First-principles data

crystal & space group & method & result & experiment \\
\hline
Cs2PdTeO6 & P-3m1 & PBEsol & elastic constant C33 232.1 GPa; elastic constant C44 2.78 GPa; Poisson's ratio (Hill average) 0.329 & - \\
Hf$_{3}$Si$_{2}$Te$_{2}$Zr & P3m1, no. 156 & r²SCAN & elastic constant C33 179.5 GPa; elastic constant C44 99.12 GPa; Poisson's ratio (Hill average) 0.260; longitudinal speed of sound in a polycrystal 4.582 km/s; transverse speed of sound in a polycrystal 2.611 km/s; elastic Debye temperature 309.7 K & - \\
SrMnWO6 & P312 & HSE06 & elastic constant C33 122.9 GPa; elastic constant C44 39.22 GPa; largest spin moment on one atom 2.755 μB; Poisson's ratio (Hill average) 0.299; longitudinal speed of sound in a polycrystal 5.503 km/s; transverse speed of sound in a polycrystal 2.947 km/s & - \\
HfIn$_{2}$Zn$_{12}$Zr & I4/mmm, no. 139 & PBEsol & elastic constant C33 102.2 GPa; elastic constant C44 21.58 GPa; Poisson's ratio (Hill average) 0.343; longitudinal speed of sound in a polycrystal 3.939 km/s; transverse speed of sound in a polycrystal 1.927 km/s; elastic Debye temperature 254.0 K & - \\
I$_{3}$Sb & P$\bar{3}$1m, no. 162 & rVV10 & elastic constant C33 22.57 GPa; elastic constant C44 5.41 GPa; Poisson's ratio (Hill average) 0.290 & - \\
CoGePtSi$_{3}$ & R3m, no. 160 & r²SCAN & elastic constant C33 199.1 GPa; elastic constant C44 47.08 GPa; Poisson's ratio (Hill average) 0.372; longitudinal speed of sound in a polycrystal 5.364 km/s; transverse speed of sound in a polycrystal 2.425 km/s; elastic Debye temperature 332.6 K & - \\
SiSn & P$\bar{4}$m2, no. 115 & PBEsol & elastic constant C33 96.92 GPa; elastic constant C44 42.39 GPa; Poisson's ratio (Hill average) 0.264; Vickers hardness (empirical estimate) 5.184 GPa; longitudinal speed of sound in a polycrystal 4.843 km/s; transverse speed of sound in a polycrystal 2.741 km/s & - \\
Ag$_{3}$InSn$_{2}$ & P6/mmm, no. 191 & PBEsol & elastic constant C33 93.14 GPa; elastic constant C44 11.10 GPa; Poisson's ratio (Hill average) 0.386; longitudinal speed of sound in a polycrystal 3.373 km/s; transverse speed of sound in a polycrystal 1.456 km/s; elastic Debye temperature 172.1 K & - \\
Ba4Al & I4/m & r²SCAN & elastic constant C33 28.29 GPa; elastic constant C44 8.61 GPa; Poisson's ratio (Hill average) 0.251 & - \\
GaMo$_{6}$Sn & P4/mmm, no. 123 & r²SCAN & elastic constant C33 264.2 GPa; elastic constant C44 122.7 GPa; Poisson's ratio (Hill average) 0.390; longitudinal speed of sound in a polycrystal 5.495 km/s; transverse speed of sound in a polycrystal 2.337 km/s; elastic Debye temperature 312.4 K & - \\
NbPt4Se8Te2 & P3m1 & rVV10 & elastic constant C33 38.32 GPa; elastic constant C44 20.55 GPa; Poisson's ratio (Hill average) 0.270 & - \\
BaO$_{3}$Sn & R$\bar{3}$m, no. 166 & r²SCAN & elastic constant C33 240.0 GPa; elastic constant C44 21.56 GPa; Poisson's ratio (Hill average) 0.328; longitudinal speed of sound in a polycrystal 4.949 km/s; transverse speed of sound in a polycrystal 2.506 km/s; elastic Debye temperature 335.9 K & BaO3Sn (Pm-3m): Poisson's ratio 0.22 (ceramic, 298 K, 95% dense, derived from measured E and G), Debye temperature 522 K (polycrystal, 95% dense, from elastic constants, ultrasonic pulse-echo sound speeds); BaO3Sn (cubic, Pm-3m): longitudinal speed of sound 6150 m/s (single crystal, 298 K, flux-grown), transverse speed of sound 3814 m/s, or 3.814 km/s (ceramic, ultrasonic pulse-echo) \\
CrRu$_{4}$V$_{5}$ & P4/mmm, no. 123 & r²SCAN & elastic constant C33 409.6 GPa; elastic constant C44 100.1 GPa; Poisson's ratio (Hill average) 0.327; longitudinal speed of sound in a polycrystal 6.703 km/s; transverse speed of sound in a polycrystal 3.400 km/s; elastic Debye temperature 481.7 K & - \\
La2NiPtGa4Al8 & I4/mmm & PBEsol & elastic constant C33 172.0 GPa; elastic constant C44 65.44 GPa; Poisson's ratio (Hill average) 0.246; longitudinal speed of sound in a polycrystal 5.534 km/s; transverse speed of sound in a polycrystal 3.210 km/s; elastic Debye temperature 403.8 K & - \\
BiKLiTl & R3m, no. 160 & r²SCAN & elastic constant C33 18.56 GPa; elastic constant C44 6.77 GPa; Poisson's ratio (Hill average) 0.287; longitudinal speed of sound in a polycrystal 2.210 km/s; transverse speed of sound in a polycrystal 1.208 km/s; elastic Debye temperature 124.2 K & - \\
C$_{4}$MoZr$_{4}$ & I4/m, no. 87 & r²SCAN & elastic constant C33 405.6 GPa; elastic constant C44 118.6 GPa; Poisson's ratio (Hill average) 0.217; longitudinal speed of sound in a polycrystal 7.584 km/s; transverse speed of sound in a polycrystal 4.560 km/s; elastic Debye temperature 627.3 K & - \\